{"formula": "B2 MoW", "xc": "PET-OMat-S (machine-learned potential)", "cell volume per atom [Å^3/atom]": 16.0}
{"formula": "hafnium titanium nitride Hf₂Ti₃N₅", "sg": "I4/mmm", "xc": "PET-MAD-S 1.6 (machine-learned potential)", "cell volume per atom [Å^3/atom]": 10.5}
{"formula": "yttrium scandium indium nitride Y₆ScInN₈", "sg": "C2/m", "case": "+1.5% [100] uniaxial strain", "xc": "SevenNet-0 (machine-learned potential)", "strain energy Es [meV atom⁻¹]": 2.339, "stress along the uniaxial loading direction (positive for tension) [GPa]": 3.543}
{"formula": "SiO₂", "sg": "I4₁/amd", "xc": "revPBE", "energy relative to the P3221 phase [meV atom⁻¹]": 288.2}
{"formula": "lead titanium hafnium oxide Pb₂TiHfO₆", "sg": "P4/mmm", "xc": "r²SCAN", "cell volume per atom [Å^3/atom]": 13.1}
{"formula": "GeSi₂O₆", "sg": "C222", "xc": "PBEsol", "remark": "doubtful", "mh* (harmonic average over directions) [m_e]": 3.003}
{"formula": "HfTiSi₂O₈", "sg": "I-4m2", "xc": "PBE", "mh* (harmonic average over directions) [m_e]": 2.133}
{"formula": "HfCd2", "sg": "Fd-3m", "case": "on the lattice of HfZn2", "xc": "PBEsol", "bulk modulus B [GPa]": 310}
{"formula": "Pb₂Se₂VO₈Cl", "sg": "P2₁", "case": "under an applied pressure of 4 GPa", "xc": "r²SCAN", "unit-cell parameter a [Å]": 8.117, "unit-cell edge length b [Å]": 5.229, "c-axis lattice parameter [Å]": 10.42, "ρ [g/cm3]": 6.326, "average nearest-neighbor distance [Å]": 1.896, "minimum distance from O to its nearest neighbors [Å]": 1.643, "measured": "Pb2Se2VO8Cl (monoclinic) at ambient pressure: density = 5.926 g/cm³ (calculated from X-ray cell); Pb2Se2VO8Cl (P21): a = 8.333, b = 5.317, c = 10.71 Å (single crystal, 293 K, single-crystal X-ray diffraction, on the paper's own axes)"}
{"formula": "α-LiAlO2", "sg": "R-3m", "case": "-0.5% biaxial strain in the (11-20) plane", "xc": "PBEsol", "cell volume per atom [Å^3/atom]": 8.1, "measured": "unstrained LiAlO2 (P41212): volume = 10.52 Å³/atom (diffraction)"}
{"formula": "KAg₂AsO₄", "sg": "I-42m", "xc": "WC", "remark": "doubtful: the gap is so narrow that the bands may be crossed or inverted", "theoretical bandgap energy [eV]": 0.08}
{"formula": "Sn₃GeS₈", "case": "2D form, uniaxial ε = +1% along the shortest lattice translation", "xc": "PBEsol", "strain energy Es [meV atom⁻¹]": 0.697, "2D uniaxial stress σ (positive in tension) [N/m]": 0.702}
{"formula": "CuPt-ordered Ga₂AsSb", "sg": "R3m", "xc": "LDA", "remark": "without LO-TO splitting", "ω_max(Γ) [1/cm]": 258}
{"formula": "ScBiO3", "sg": "R3c", "xc": "SevenNet-l3i5 (machine-learned potential)", "cell volume per atom [Å^3/atom]": 14.0, "measured": "ScBiO3 (C2): volume = 13.73 Å³/atom (diffraction)"}
{"formula": "Si₃C₅", "sg": "Cm", "case": "lattice fixed to that of Ge₃C₅", "xc": "rev-vdW-DF2", "average nearest-neighbor distance [Å]": 1.620, "Si-site bond distance averaged over the first neighbor shell [Å]": 1.965}
{"formula": "TiSSe", "case": "2D form", "xc": "PBE", "average nearest-neighbor distance [Å]": 2.488, "thickness excluding van der Waals radii [Å]": 3.119, "unit-cell parameter a [Å]": 3.418, "average nearest-neighbor distance at the 6-coordinate Ti site [Å]": 2.518}
{"formula": "tantalum niobium vanadium oxide TaNb₂VO₁₀", "sg": "Pm", "xc": "r²SCAN", "unit-cell parameter a [Å]": 3.950, "unit-cell edge length b [Å]": 3.771, "c-axis lattice parameter [Å]": 12.67, "ρ [g/cm3]": 5.083, "average nearest-neighbor distance [Å]": 1.824, "lattice angle β of the conventional cell [°]": 90.04}
{"formula": "Nb₂S₃Te", "sg": "P-3m1", "xc": "PBE+D3(BJ)", "formation energy per atom [eV per atom]": -0.96}
{"formula": "zirconium titanium oxide ZrTiO₄", "sg": "P2₁2₁2", "xc": "r²SCAN", "remark": "doubtful", "mh* (harmonic average over directions) [m_e]": 1.716}
{"formula": "iron selenide Fe₃Se₄", "sg": "C2/m", "case": "treated as non-magnetic", "xc": "LDA", "cell volume per atom [Å^3/atom]": 14.7, "measured": "Fe3Se4 (C2/m): volume = 17.70 Å³/atom (diffraction)"}
{"formula": "ScVSe₂Te₂", "sg": "P-6m2", "xc": "PBE+D3(BJ)", "electronic density of states near the Fermi level (within about 0.2 eV) [states/eV per atom]": 0.602, "spin polarization P close to the Fermi level [%]": -3.21, "max. atomic spin moment ms [μB]": 1.020}
{"formula": "Mo4SSe5Te2", "sg": "Pm", "case": "-1.5% uniaxial strain along [010]", "xc": "PBE+D3(BJ)", "theoretical bandgap energy [eV]": 0.47}
{"formula": "Ge₂HfSnO₆", "sg": "I4mm", "case": "under an applied pressure of 6 GPa", "xc": "PBEsol", "cell volume per atom [Å^3/atom]": 12.8}
{"formula": "Hf2Zr3O10", "sg": "R-3m", "xc": "r²SCAN", "cell volume per atom [Å^3/atom]": 10.8}
{"formula": "t-HfO₂", "xc": "r²SCAN", "theoretical bandgap energy [eV]": 5.21, "measured": "HfO2 (phase not stated): band gap = 6.0 eV (gate dielectric)"}
{"formula": "rock salt KBr", "sg": "Fm-3m", "case": "under an applied pressure of 2 GPa", "xc": "PBE", "theoretical bandgap energy [eV]": 4.71, "measured": "KBr (Fm-3m) at ambient pressure: band gap = 7.4 eV"}
{"formula": "Nb3ZrO8", "sg": "I-42m", "xc": "PBEsol", "remark": "doubtful", "electronic density of states near the Fermi level (within about 0.4 eV) [states/eV per atom]": 0.740}
{"formula": "hafnium tin sulfide HfSnS₄", "case": "2D form", "xc": "PBE", "electron affinity (EA) [eV]": 6.18}
{"formula": "zirconium hafnium titanium oxide Zr₂HfTiO₈", "sg": "P1", "case": "-0.5% equibiaxial strain in (100)", "xc": "LDA", "remark": "doubtful", "mh* (harmonic average over directions) [m_e]": 2.902}
{"formula": "scandium indium gallium nitride Sc₃InGa₂N₆", "sg": "P3m1", "case": "(0001) plane strained biaxially by -3.6%, remaining dimensions unchanged", "xc": "r2SCAN+rVV10+SOC", "strain energy Es [meV atom⁻¹]": 53.60, "avg. in-plane stress (+ = tension) [GPa]": -23.84}
{"formula": "aluminum arsenide AlAs", "case": "-3% [111] uniaxial strain", "xc": "MACE-MPA-0 (machine-learned potential)", "cell volume per atom [Å^3/atom]": 23.0, "measured": "unstrained AlAs (F-43m): volume = 22.67 Å³/atom (diffraction)"}
{"formula": "Rb₂NaSbI₆", "sg": "P4/mmm", "xc": "PBE+D3(BJ)", "remark": "doubtful: it includes the strain energy of another functional's geometry", "formation energy per atom [eV per atom]": -1.20}